[r²SCAN] Sc3GaAl2N6 (space group Amm2), -2.4% biaxial strain in the (100) plane: mean atomic volume = 12 Å3/atom
[RPBE] Ni2SiO4 spinel, ferromagnetic: maximum site-projected spin moment = 1.618 Bohr magnetons; vs lab value: Ni2SiO4 (Pnma): ordered moment = 2.03 μB (for Ni, 2 K, neutron powder diffraction)